Simulation summary

Task: estimate the PET-OMat-S (machine-learned potential) result for Mo5Al3 (I4/mcm).
Answer: Hill shear modulus 92.42 GPa, E_Hill 237.7 GPa, C11 336.9 GPa, C12 112.9 GPa, C13 97.07 GPa and C33 378.5 GPa

Task: estimate the PET-MAD-S 1.6 (machine-learned potential) result for Si2TaZr (Pmc2_1).
Answer: Hill shear modulus 102.5 GPa and E_Hill 255.8 GPa

When Ge (Fd-3m) is measured, the shear modulus is 54.5 GPa (isotropic aggregate from single-crystal data) and the Young's modulus is 133 GPa (single crystal, 298 K, whisker, along its axis).
Q: What does CHGNet 0.3.0 (machine-learned potential) give for 4H-Ge (P63/mmc)?
A: The Hill shear modulus is 3.94 GPa, the E_Hill is 11.54 GPa, the C11 is 59.54 GPa, the C12 is 52.81 GPa, the C13 is 52.02 GPa and the C33 is 60.36 GPa.

Q: What does MACE-MPA-0 (machine-learned potential) give for B2 RuTi?
A: The Hill shear modulus is 101.9 GPa, the E_Hill is 266.7 GPa, the C11 is 418.4 GPa, the C12 is 138.5 GPa, the C44 is 82.27 GPa and the ν_VRH is 0.308.

Task: estimate the PET-OMat-S (machine-learned potential) result for CNTi2V2 (I-4m2).
Answer: Hill shear modulus 69.32 GPa, E_Hill 180.9 GPa, C11 363.6 GPa, C12 123.6 GPa, C13 76.49 GPa and C33 193.4 GPa

Task: estimate the MACE-MPA-0 (machine-learned potential) result for InGaAlN3 (P3m1).
Answer: Hill shear modulus 80.68 GPa, E_Hill 206.4 GPa, C11 292.0 GPa, C12 98.40 GPa, C13 74.34 GPa and C33 324.6 GPa

Q: What does SevenNet-l3i5+D3(BJ) (machine-learned potential) give for Li2TaOF5 (P31)?
A: The Hill shear modulus is 36.41 GPa, the E_Hill is 89.79 GPa, the C11 is 96.09 GPa, the C12 is 28.69 GPa, the C13 is 35.70 GPa and the C33 is 115.0 GPa.

Q: What does GGA-PBE give for ordered Si0.5Ge0.5 (Pmma)?
A: The Hill shear modulus is 54.67 GPa and the E_Hill is 131.9 GPa.

Task: estimate the PET-OMAD-S (machine-learned potential) result for Zr3CN2 (P-3m1).
Answer: Hill shear modulus 144.1 GPa, E_Hill 357.3 GPa, C11 412.4 GPa, C12 127.1 GPa, C13 150.5 GPa and C33 380.8 GPa

Q: What does PET-OMat-S (machine-learned potential) give for ordered PtGe0.5Si0.5 (P4mm)?
A: The Hill shear modulus is 45.31 GPa, the E_Hill is 123.9 GPa, the ν_VRH is 0.367, the longitudinal wave speed cL in a polycrystal is 4.082 km/s, the transverse wave speed cT in a polycrystalline solid is 1.872 km/s and the elastic Debye temperature θD is 250.5 K.

Task: estimate the SevenNet-l3i5 (machine-learned potential) result for MnFePt6 (P4/mmm).
Answer: Hill shear modulus 85.38 GPa, E_Hill 226.6 GPa, C11 306.6 GPa, C12 193.6 GPa, C13 173.4 GPa and C33 279.6 GPa

Q: What does vdW-DF-cx give for ClCs2F (R-3m)?
A: The Hill shear modulus is 9.59 GPa, the E_Hill is 25.00 GPa, the C11 is 30.29 GPa, the C12 is 13.26 GPa and the C13 is 18.01 GPa.

Q: What does rigid-ion Morse (force field) give for AlCo2LiO4 (C2/m)?
A: The Hill shear modulus is 97.83 GPa, the E_Hill is 249.8 GPa, the ν_VRH is 0.277, the longitudinal wave speed cL in a polycrystal is 7.810 km/s, the transverse wave speed cT in a polycrystalline solid is 4.341 km/s and the elastic Debye temperature θD is 701.8 K.

Task: estimate the PET-OMat-S (machine-learned potential) result for CaCuFe4O8 (R3m).
Answer: Hill shear modulus 57.33 GPa, E_Hill 150.5 GPa, C11 226.1 GPa, C12 100.4 GPa, C13 82.27 GPa and C33 224.7 GPa

Task: estimate the MACE-MPA-0 (machine-learned potential) result for BiNa2O6Ta (P4/mmm).
Answer: Hill shear modulus 80.10 GPa, E_Hill 201.0 GPa, C11 312.1 GPa, C12 46.54 GPa, C13 44.09 GPa and C33 336.7 GPa

Q: What does GGA-PBEsol give for Hg3S2Se (P3m1) (P = 3 GPa)?
A: The Hill shear modulus is 12.10 GPa, the E_Hill is 34.34 GPa, the C11 is 92.77 GPa, the C12 is 62.64 GPa, the C13 is 57.70 GPa and the C33 is 99.09 GPa.

Task: estimate the GGA-PBEsol result for TaTe4 (P4/mcc).
Answer: Hill shear modulus 17.65 GPa, E_Hill 46.10 GPa, C11 86.79 GPa, C12 26.75 GPa, C13 10.74 GPa and C33 86.62 GPa

In the lab, FNa (Fm-3m) shows a shear modulus of 30.7 GPa, a Young's modulus of 76 GPa, a C11 of 97 GPa (cubic, single crystal, 298 K), a C12 of 24.59 GPa (single crystal, 300 K), a C44 of 28.4 GPa (300 K, ultrasonic pulse-echo) and a Poisson's ratio of 0.24 (single crystal, 300 K, isotropic average of handbook single-crystal elastic constants).
Task: estimate the PET-OMAD-S (machine-learned potential) result for B1 FNa.
Answer: Hill shear modulus 31.29 GPa, E_Hill 76.54 GPa, C11 97.92 GPa, C12 20.11 GPa, C44 27.04 GPa and ν_VRH 0.223

Task: estimate the DFT-LDA result for BGaN2 (P-6m2).
Answer: Hill shear modulus 24.19 GPa, E_Hill 67.22 GPa, C11 440.5 GPa, C12 351.2 GPa and C13 2.31 GPa

Q: What does MACE-MPA-0 (machine-learned potential) give for BiIn4P2Sb (R3m)?
A: The Hill shear modulus is 14.10 GPa, the E_Hill is 38.30 GPa, the C11 is 69.02 GPa, the C12 is 35.07 GPa, the C13 is 33.21 GPa and the C33 is 65.59 GPa.

Q: What does MACE-MPA-0 (machine-learned potential) give for Ge2Si2TaTi (F222)?
A: The Hill shear modulus is 117.9 GPa and the E_Hill is 287.2 GPa.

Task: estimate the PET-OMat-S (machine-learned potential) result for CuMgO2 (Pmn2_1).
Answer: Hill shear modulus 31.12 GPa and E_Hill 86.04 GPa

Task: estimate the SevenNet-l3i5 (machine-learned potential) result for As3Nb2 (C2/m).
Answer: Hill shear modulus 40.71 GPa, E_Hill 106.5 GPa, ν_VRH 0.308, longitudinal wave speed cL in a polycrystal 4.550 km/s, transverse wave speed cT in a polycrystalline solid 2.396 km/s and elastic Debye temperature θD 297.7 K

Q: What does PET-OMAD-S (machine-learned potential) give for HgMg2SeTe2 (I-4m2)?
A: The Hill shear modulus is 10.86 GPa, the E_Hill is 29.84 GPa, the C11 is 58.51 GPa, the C12 is 27.55 GPa, the C13 is 35.43 GPa and the C33 is 42.41 GPa.

Task: estimate the PET-OMAD-S (machine-learned potential) result for B2 HgLi.
Answer: Hill shear modulus 16.73 GPa, E_Hill 43.75 GPa, C11 45.54 GPa, C12 33.96 GPa, C44 32.84 GPa and ν_VRH 0.307

Q: What does PET-OMat-S (machine-learned potential) give for MnNi6Pt (Fm-3m)?
A: The Hill shear modulus is 90.77 GPa, the E_Hill is 236.3 GPa, the C11 is 269.9 GPa, the C12 is 162.9 GPa, the C44 is 129.4 GPa and the ν_VRH is 0.302.

Measurements on O2Sn (P42/mnm) find a shear modulus of 98 GPa (polycrystal, 293 K) and a Young's modulus of 262 GPa (single crystal, Voigt-Reuss-Hill average of ultrasonic elastic constants).
Task: estimate the GGA-PBE result for O2Sn (P3_221).
Answer: Hill shear modulus 4.83 GPa, E_Hill 13.21 GPa, C11 20.25 GPa, C12 14.13 GPa and C13 10.49 GPa

Task: estimate the GGA-PBEsol result for BaO2Pb (R-3m).
Answer: Hill shear modulus 15.88 GPa, E_Hill 42.70 GPa, C11 53.22 GPa, C12 23.98 GPa, C13 38.58 GPa and C33 166.4 GPa

As measured, Hf (P63/mmc) has a shear modulus of 55.8 GPa (polycrystal average from elastic constants), a Young's modulus of 138 GPa (hcp, 294 K), a C11 of 188.1 GPa (hexagonal, single crystal, 298 K), a C12 of 77.2 GPa (hcp, single crystal, 298 K, contains 4.1 mass% Zr), a C13 of 66.1 GPa (hcp, single crystal, 298 K, contains 4.1 mass% Zr) and a C33 of 196.9 GPa (single crystal, 300 K).
Task: estimate the MACE-MPA-0 (machine-learned potential) result for hcp Hf (P63/mmc).
Answer: Hill shear modulus 50.49 GPa, E_Hill 132.7 GPa, C11 168.0 GPa, C12 81.86 GPa, C13 89.83 GPa and C33 221.6 GPa

In the lab, BN (F-43m) shows a shear modulus of 409 GPa (cubic) and a Young's modulus of 833 GPa (zincblende).
Task: estimate the DFT-LDA result for BN (F-43m).
Answer: Hill shear modulus 405.4 GPa, E_Hill 912.2 GPa and relative energy E_rel (reference: P-6m2 structure) -64.05 meV/atom

In experiments on AuSn (δ, P63/mmc), the Young's modulus is 71 GPa (bulk specimen, resonance).
Q: What does MACE-MPA-0 (machine-learned potential) give for AuSn (Pm-3m)?
A: The Hill shear modulus is 2.52 GPa, the E_Hill is 7.45 GPa and the relative energy E_rel (reference: P63/mmc structure) is 123.7 meV/atom.

Q: What does MACE-MPA-0+D3(BJ) (machine-learned potential) give for Cd2HgTe6Zn3 (P3m1)?
A: The Hill shear modulus is 14.80 GPa, the E_Hill is 40.07 GPa, the C11 is 66.32 GPa, the C12 is 39.04 GPa, the C13 is 28.92 GPa and the C33 is 86.11 GPa.